{"formula": "cubic Zn3HgBaTe5", "sg": "#198", "xc": "HSE06", "calculated E_gap [eV]": 1.45}
{"formula": "SiC", "sg": "Ima2", "xc": "HSE06", "net spin moment [Bohr magnetons per atom]": 0.00}
{"formula": "monoclinic OsSbSe(100) surface", "sg": "#14", "xc": "r2SCAN+rVV10", "γ_surf [J/m²]": 1.57}
{"formula": "triclinic Re2CuO8", "sg": "#2", "xc": "r2SCAN+U+rVV10", "bulk elastic modulus [GPa]": 22}
{"formula": "orthorhombic Al3AgAs2S2", "sg": "#26", "case": "carriers: holes", "xc": "HSE06 with spin-orbit coupling where it matters, averaged at 300 K, over all directions", "HSE06 mean hole effective mass m_h* [m₀]": 0.50}
{"formula": "hexagonal RhB", "sg": "#187", "xc": "r2SCAN", "modulus of elasticity in shear [GPa]": 63, "E [GPa]": 177}
{"formula": "cubic GaNi6O8", "sg": "#225", "xc": "r2SCAN", "formation enthalpy [eV atom⁻¹]": -1.19}
{"formula": "tetragonal SnGa2ZnRu4(112) surface", "sg": "#123", "xc": "r2SCAN+rVV10", "work function Φ [eV]": 4.73}
{"formula": "tetragonal Nb3Se2", "sg": "#139", "xc": "rev-vdW-DF2", "elongation of the equilibrium crystal habit": 1, "flatness of the equilibrium crystal shape": 5.31, "percentage of total facet area from the dominant form in the equilibrium morphology [%]": 72, "Wulff-averaged surface energy [J/m²]": 0.53, "energy of formation of a 5 nm nanocrystal [eV atom⁻¹]": -0.493, "particle sphericity from the Wulff construction": 0.61}
{"formula": "tetragonal SnInCu8Y2(113) surface", "sg": "#115", "xc": "r2SCAN", "γ_surf [J/m²]": 1.35}
{"formula": "monoclinic Pt4Fe2Cr", "sg": "#12", "xc": "r2SCAN", "max. atomic moment [Bohr magnetons]": 3.49, "μ_0M_s [T]": 0.50, "magnitude of the spin polarization at the Fermi level [%]": 59, "magnetic energy difference ΔE = E_other − E_FM (lowest-energy other order) [meV per magnetic atom]": -174}
{"formula": "tetragonal NiCd2Mg5O8", "sg": "#123", "xc": "r2SCAN+U", "formation enthalpy [eV atom⁻¹]": -2.30}
{"formula": "rhombohedral NdKTe2", "sg": "#166", "xc": "r2SCAN", "volume [Å³ per atom]": 37.8, "experiment": "volume = 36.97 Å³/atom (diffraction)"}
{"formula": "monoclinic Al3Mn2Si", "sg": "#5", "xc": "r2SCAN", "average vacancy-set energy [eV]": 1.38}
{"formula": "rhombohedral ScSiS3", "sg": "#148", "xc": "r2SCAN", "formation enthalpy [eV atom⁻¹]": -1.40}
{"formula": "BaAg2SnS4", "sg": "I222", "xc": "DD-r2SCANH with spin-orbit coupling", "calculated E_gap [eV]": 1.81, "experiment": "band gap = 1.88 eV (orthorhombic, single crystal)"}